Simulation summary

Compound & Space group & Case & Functional & Remark & Energy of formation [eV/atom] & experiment \\
\hline
rhombohedral TaNbHf3Mn & R3m & - & PBE & - & 0.14 & - \\
In2Ga2P3Sb & Amm2 & - & PET-OMat-S (machine-learned potential) & - & -0.21 & - \\
monoclinic HfFe5Sn2Ge2 & Cm & - & MACE-MPA-0 (machine-learned potential) & - & -0.05 & - \\
orthorhombic ordered Ni2In0.5Ga0.5Sn & Pmmm & - & PET-OMat-S (machine-learned potential) & - & -0.11 & - \\
tetragonal Bi2TiAlO6 & P4/mmm & - & PBEsol & - & -2.07 & - \\
Ti3SnS8 & - & sheet & r2SCAN & - & -1.20 & - \\
rhombohedral ordered In0.5Ga0.5O & R3m & - & PBE+D3 & - & -1.21 & - \\
cubic Na3AsS4 & P-43m & - & SevenNet-l3i5 (machine-learned potential) & - & -0.74 & - \\
tetragonal FeCoPt3Ni3 & P-4m2 & - & PBEsol & - & -0.10 & - \\
Sn2Si3Ge5 & R3m & - & PET-OMAD-S (machine-learned potential) & - & 0.07 & - \\
In2AlGaSe6 & Cm & - & PBEsol & doubtful: it includes the strain energy of another functional's geometry & -0.53 & - \\
orthorhombic VNBr & Cmmm & - & PET-OMat-S (machine-learned potential) & - & -0.39 & - \\
monoclinic HfWO5 & Pm & - & PBEsol & doubtful: it includes the strain energy of another functional's geometry & -2.68 & - \\
monoclinic WPtS2Se2 & C2/m & - & r2SCAN+rVV10 & doubtful: it includes the strain energy of another functional's geometry & -0.32 & - \\
Cu3Si & P-6m2 & - & PBEsol & - & 0.04 & Cu3Si (phase not stated): formation enthalpy -0.0352 eV/atom \\
rhombohedral B6AlP7 & R3m & - & PET-MAD-S 1.6 (machine-learned potential) & - & -0.41 & - \\
Ga3Al3N5As & Cm & - & PET-OMAD-S (machine-learned potential) & - & -0.72 & - \\
monoclinic CuInSi2O6 & C2/c & - & rSCAN & doubtful: it includes the strain energy of another functional's geometry & -2.17 & - \\
orthorhombic AgNiPdSn & Amm2 & - & r2SCAN+rVV10 & doubtful: it includes the strain energy of another functional's geometry & -0.18 & - \\
monoclinic CuMoP2S6 & C2 & - & LDA & - & -0.37 & - \\
cubic PtInTl & F-43m & - & LDA & - & -0.22 & - \\
HfNi3 & R-3m & - & LDA & doubtful: it includes the strain energy of another functional's geometry & -0.58 & HfNi3 (P63/mmc): formation enthalpy -200 kJ/mol, or -0.52 eV per atom \\
monoclinic InScSi2O7 & C2 & - & MACE-MPA-0 (machine-learned potential) & - & -2.86 & - \\
tetragonal Hf4TaC5 & I4/mmm & - & PBEsol & - & -0.98 & - \\